Computed values

Experiment gives Au3CsS2 (P-3m1) a volume of 28.11 Å³/atom (diffraction). Calculations on Au$_3$CsS$_2$ (space group P6$_3$/mmc) with HSEsol yield an atomic volume of 36.2 Å^3/atom.

Calculations on Li2Mn3F12 (space group Cmm2) with r2SCAN+U yield an atomic volume of 11.4 Å^3/atom.

With DFT-PBE, we obtain for AuCsS (space group Cmcm) an atomic volume of 36.4 Å^3/atom.

With DFT-r2SCAN, we obtain for CdO$_4$Rb$_6$ (space group P6$_3$mc) an atomic volume of 22.5 Å^3/atom.